Simulation summary

With DFT-r2SCAN, we obtain for YbAuIn [P-62m] an average on-site IFC (Yb) of 70 N/m, an average on-site IFC (Au) of 78 N/m and an average on-site IFC (In) of 83 N/m.
Calculations on γ0-lithium zinc orthosilicate (calculated at 600 K) with DFT-r2SCAN yield a frequency at 50% cumulative lattice thermal conductivity for 100 nm grains of 75 cm⁻¹ and a frequency at 90% cumulative lattice thermal conductivity for 100 nm grains of 183 cm⁻¹.
Calculations on hexagonal Laves phase ScRu2 with DFT-r2SCAN yield a Sc RMS displacement per axis at 0 K of 0.047 Å and a Ru RMS displacement per axis at 0 K of 0.036 Å.
Calculations on Gd3(SeO3)4F [P6_3mc] with r²SCAN and HSE06 (remark: has imaginary modes) yield an electronic contribution to the dielectric constant of 2.94, an ionic contribution to the dielectric constant of 4.60, an index of refraction (n) of 1.72, a double refraction of 0.017, a reflectivity below the band gap of 0.069 and an optical polarizability of 30.8 Å³ per formula unit.
Calculations on ThCu2 [P6/mmm] with DFT-r2SCAN yield a cell volume per atom of 19.2 Å³ per atom. When ThCu2 (P6/mmm) is measured, the volume is 19.29 Å³/atom (diffraction).
With DFT-r2SCAN, we obtain for B6As [R-3m] a thermal-expansion term (dE_g/dT)_TE at 300 K of -0.02 meV/K, a band gap shift due to zero-point lattice expansion of -18 meV and an implicit (lattice dilation) shift of E_g at 300 K from its static-lattice value of -21 meV.
Calculations on LaY3S6 [P2_1/m] (calculated at 300 K) with DFT-r2SCAN yield a κ_lat (a axis) of 2.5 W m-1 K-1, a b-axis lattice thermal conductivity of 4.5 W m-1 K-1 and a κ_ph ∥ c of 3.2 W m-1 K-1.
With HSE06 with spin–orbit coupling, we obtain for hole carriers in zirconium pentatelluride [Cmcm] a peak τ-scaled power factor σS²/τ at 300 K of 14 ×10¹⁰ W/(m K² s), a peak τ-scaled power factor σS²/τ at 600 K of 38 ×10¹⁰ W/(m K² s) and a peak τ-scaled power factor σS²/τ at 900 K of 56 ×10¹⁰ W/(m K² s).
Calculations on BaTeSe3 [Pnma] with r²SCAN+rVV10 (remark: without LO-TO splitting) yield a highest-frequency Γ mode without LO–TO splitting of 236 cm⁻¹.
Calculations on holes in PbSe3 [P21/m] with HSE06 with spin–orbit coupling yield an absolute Seebeck coefficient S(T = 900 K) at doping level N = 1e+18 cm⁻³ of 115 uV/K, an absolute Seebeck coefficient S(T = 900 K) at doping level N = 1e+19 cm⁻³ of 227 uV/K, an absolute Seebeck coefficient S(T = 900 K) at doping level N = 1e+20 cm⁻³ of 269 uV/K and an absolute Seebeck coefficient S(T = 900 K) at doping level N = 1e+21 cm⁻³ of 102 uV/K.
Calculations on K2B2S7 [C2/c] with DFT-r2SCAN yield a K RMS displacement per axis at 298 K of 0.170 Å, a B RMS displacement per axis at 298 K of 0.128 Å and a S RMS displacement per axis at 298 K of 0.139 Å.
Calculations on La8O8Te3Se [P4/mmm] with DFT-r2SCAN yield an ω_LO,max of 529 cm⁻¹.
Calculations on electron carriers in platinum(II) sulfate [P4_2/m] with r²SCAN with spin–orbit coupling (remark: The electrons are so heavy that they may hop rather than move in bands, which the calculation assumes) yield an absolute Seebeck coefficient S(T = 600 K) at doping level N = 1e+18 cm⁻³ of -826 uV/K, an absolute Seebeck coefficient S(T = 600 K) at doping level N = 1e+19 cm⁻³ of -627 uV/K, an absolute Seebeck coefficient S(T = 600 K) at doping level N = 1e+20 cm⁻³ of -429 uV/K and an absolute Seebeck coefficient S(T = 600 K) at doping level N = 1e+21 cm⁻³ of -232 uV/K.
With r²SCAN and r²SCAN+rVV10, we obtain for LaYIn2Se4 [P2/m] an electronic contribution to the dielectric constant of 8.32, an ionic contribution to the dielectric constant of 22.7, an index of refraction (n) of 2.88, a double refraction of 0.173, a reflectivity below the band gap of 0.235 and an optical polarizability of 40.1 Å³ per formula unit.
With r²SCAN+rVV10 and r²SCAN, we obtain for BaGa2SiSe6 [P1] a highest thickness-shear piezoelectric coupling K² of 5.1 %, a maximum e_31,f of 0.35 C/m² and a (e_31,f²/ε)_max of 1.1 GPa.
Calculations on lithium yttrium tetraphosphate [C2/c] with DFT-r2SCAN yield a strongest IR peak position of 1037 cm⁻¹, an infrared intensity I_IR of the strongest IR-active phonon of 2807 km/mol, a total IR intensity of 13488 km/mol and an ω_LO,max of 1338 cm⁻¹.